First-principles data

Q: What does hybrid DFT (HSE06) give for CsAgZrSe3 [Cmcm]?
A: The calculated band gap Eg is 1.07 eV.

Q: What does DFT (r2SCAN) give for hexagonal Ba3C3IrN3 [P63/m, no. 176]?
A: The relative coherence contribution to the lattice thermal conductivity at 300 K (r2SCAN) is 9 %, the max/min LTC anisotropy at 300 K (DFT-r2SCAN + BTE) is 1.87, the r2SCAN BTE phonon thermal conductivity κph in the direction of poorest heat conduction at 300 K is 1.50 W m⁻¹ K⁻¹, the mean fractional phonon linewidth ⟨Γ/ω⟩ at T = 300 K from r²SCAN is 3.9 %, the largest principal value of the r2SCAN BTE lattice thermal conductivity tensor at 300 K is 2.80 W m⁻¹ K⁻¹ and the cutoff MFP giving half of the total lattice thermal conductivity at 300 K by the BTE with the r2SCAN meta-GGA is 35.2 nm.

Task: estimate the DFT (r2SCAN) result for YPdIn [P-62m].
Answer: net magnetization 0.00 μB/atom

Task: estimate the r2SCAN+rVV10 result for orthorhombic HfK2P2 [Ibam, no. 72].
Answer: pressure dependence of the mean index of refraction d⟨n⟩/dP 21.96 10⁻³ per GPa, largest stress-optical coefficient 70.2 per TPa, largest longitudinal-mode acousto-optic figure of merit 54.44 10⁻¹⁵ s³/kg and largest Brillouin scattering figure of merit n⁷p²/ρv 1697 10⁻⁹ m² s/kg

Task: estimate the r2SCAN+rVV10 result for rhombohedral NaS2Y [R-3m, no. 166].
Answer: minimum optical phonon frequency at q = 0 135 cm⁻¹ and highest zone-centre phonon wavenumber with the longitudinal-optical (LO) correction 337 cm⁻¹

Task: estimate the r2SCAN+rVV10, an upper bound result for K2C2O4·H2O [C2/c].
Answer: stabilisation energy of the polar phase relative to the non-polar reference 0.0 meV/atom and polarization switching barrier 0.0 meV/atom

Q: What does DFT (r2SCAN) give for LiZnP [P4/nmm]?
A: The conduction-band density of states effective mass is 0.91 m₀, the smallest principal value of the conduction-band effective mass tensor is 0.27 m₀, the effective electron mass mn* in the direction of largest mass is 0.79 m₀, the vertical energy gap from the conduction band edge to the next band up is 0.00 eV, the m*_DOS,h is 2.05 m₀ and the smallest principal effective mass of holes is 0.30 m₀.

Q: What does DFT (r2SCAN) give for tetragonal ordered Mg0.5Zn0.5CuGe [P4/nmm, no. 129]?
A: The electron-phonon resistivity at 300 K along the direction of highest conductivity is 8.46 uOhm cm, the resistivity anisotropy ρ_max/ρ_min is 1.83, the phonon-limited resistivity at 77 K from the Ziman formula (r2SCAN) is 1.63 uOhm cm, the temperature coefficient of resistivity (TCR) due to electron-phonon scattering at 300 K, calculated with r2SCAN is 0.359 % per K, the r2SCAN Drude scattering time τ at 300 K is 13.6 fs and the plasma energy ħω_p (r2SCAN) is 6.02 eV.

Q: What does r2SCAN+rVV10 give for monoclinic GeRb2Se4Zn [P21, no. 4]?
A: The formation energy per atom is -0.95 eV atom⁻¹.

Task: estimate the hybrid DFT (HSE06) result for rhombohedral LiMgN [R-3m, no. 166].
Answer: calculated smallest direct band-gap energy Eg,dir 2.73 eV
Experiment gives LiMgN (alloy, Fm-3m) a band gap of 3.2 eV (photoacoustic spectroscopy).

Task: estimate the DFT (PBEsol) result for rhombohedral AlNa2O2 [R-3m, no. 166] (wavelength: 633, thickness: 10).
Answer: lowest principal plasma energy 0.22 eV, ratio of the second-largest to the largest principal plasma energy 1, width of the transparency window above the lowest plasmon 4.54 eV, spectral reflectance at 633 nm 66 %, Q_LSP (−ε′/ε″) at 633 nm 0.00 and L* value 83

Task: estimate the a learned potential, quasi-harmonic to first order, on a structure that the potential relaxed and DFT didn't result for 211 MAX phase AlCCr2.
Answer: orientationally averaged coefficient of linear thermal expansion α at 300 K from a machine-learned interatomic potential 8.0 10⁻⁶/K, average coefficient of linear thermal expansion between 300 and 1000 K from a machine-learned interatomic potential 9.4 10⁻⁶/K, MLIP-predicted mode-averaged Gruneisen parameter at T = 300 K 1.45, thermal pressure coefficient at 300 K from a machine-learning potential 4.11 MPa/K, lattice thermal expansion coefficient (1/a)(da/dT) at 300 K with an ML potential 8.6 10⁻⁶/K and linear thermal expansion coefficient along the b axis at 300 K from a machine-learned potential 8.6 10⁻⁶/K
Experimentally, AlCCr2 (P63/mmc) has a linear thermal expansion coefficient of 12.8 10⁻⁶/K (211 MAX phase, polycrystal, dilatometry) and a linear thermal expansion coefficient of 12.8 10⁻⁶/K (powder, in the basal plane, 298 to 1073 K, high-temperature X-ray diffraction).

Task: estimate the r2SCAN+rVV10 result for tetragonal AgLaOS [P4/nmm, no. 129].
Answer: mean atomic volume 18.5 Å³ per atom
Experimentally, it has a volume of 18.53 Å³/atom (diffraction).

Q: What does DFT (r2SCAN) give for trigonal AgS2Y [P-3m1, no. 164]?
A: The ion-clamped dielectric constant (r²SCAN) is 7.54.

Q: What does hybrid DFT (HSE06) give for rhombohedral CCaS3 [R-3c, no. 167]?
A: The calculated band gap Eg is 2.36 eV.

Task: estimate the DFT (r2SCAN) result for BeTe [F-43m].
Answer: ion-clamped dielectric constant (r²SCAN) 6.88
Measurements on it find an electronic permittivity of 7 (zinc blende, 298 K, infrared reflection).

Q: What does DFT (r2SCAN) give for rhombohedral HfO6SnSr2 [R-3, no. 148]?
A: The formation energy per atom is -3.08 eV atom⁻¹.

Task: estimate the r2SCAN+rVV10 result for triclinic Mo2O7Tl2 [P-1, no. 2].
Answer: largest Brillouin scattering figure of merit n⁷p²/ρv 1950 10⁻⁹ m² s/kg, pressure dependence of the mean index of refraction d⟨n⟩/dP 51.75 10⁻³ per GPa, largest stress-optical coefficient 51.46 per TPa and largest longitudinal-mode acousto-optic figure of merit 227.42 10⁻¹⁵ s³/kg

Task: estimate the optB86b-vdW result for L-FOSb.
Answer: net magnetization 0.00 μB/atom

Q: What does DFT (r2SCAN) give for monoclinic AsCdTe3Tl [Pc, no. 7]?
A: The volumetric mass density is 6.39 g/cm3, the energy above the lowest-energy combination of other phases is 62 meV/atom and the cohesive energy of the solid is 2.37 eV atom⁻¹.

Task: estimate the rev-vdW-DF2 result for Zr3I2Br4 [Cm].
Answer: volumetric mass density 5.79 g/cm3 and energy above the lowest-energy combination of other phases 13 meV/atom

Q: What does DFT (r2SCAN) give for Sr4Re7O28Cl [P2]?
A: The formation energy per atom is -2.20 eV atom⁻¹.

Q: What does phonons alone in r2SCAN, at 300 K give for ScBe2C2 [P-3m1]?
A: The electron MFP at 300 K from r²SCAN is 9.7 nm.

Task: estimate the hybrid DFT (HSE06) result for tetragonal Cl6Cs2CuSc [I4/mmm, no. 139] (without spin polarization).
Answer: calculated band gap Eg 3.75 eV

Q: What does DFT (r2SCAN) give for K3BeZn2Sb3 [P-62m]?
A: The volumetric mass density is 3.80 g/cm3 and the cohesive energy of the solid is 2.34 eV atom⁻¹.

Q: What does DFT (r2SCAN) give for cubic AcF6Y [Pm-3, no. 200]?
A: The net magnetization is 0.00 μB/atom.

Q: What does r2SCAN+rVV10 give for orthorhombic GaNi3Y3 [Cmcm, no. 63]?
A: The formation energy per atom is -0.49 eV atom⁻¹.

Task: estimate the DFT (r2SCAN) result for cubic AlMnPt2 [Fm-3m, no. 225] (remark: the magnetic order is undecided).
Answer: largest local moment 4.03 Bohr magnetons, magnetization 0.00 T, absolute DOS spin polarization at EF 0.0 % and energy change from FM to the most stable non-FM ordering -2.5 meV per magnetic atom

Q: What does DFT (r2SCAN) give for rhombohedral FNTh [R-3m, no. 166]?
A: The volumetric mass density is 9.34 g/cm3, the energy above the lowest-energy combination of other phases is -121 meV/atom and the cohesive energy of the solid is 7.00 eV atom⁻¹.

Task: estimate the DFT (r2SCAN) result for monoclinic ClIO5Sr [Cm, no. 8].
Answer: mean atomic volume 17.4 Å³ per atom

Q: What does linear response in r2SCAN give for tetragonal Cu4S3Tl [P4/mmm, no. 123]?
A: The electron-phonon coupling strength is 0.38.

Task: estimate the DFT (r2SCAN) result for rhombohedral AgInS2 [R-3m, no. 166].
Answer: me* 0.36 m₀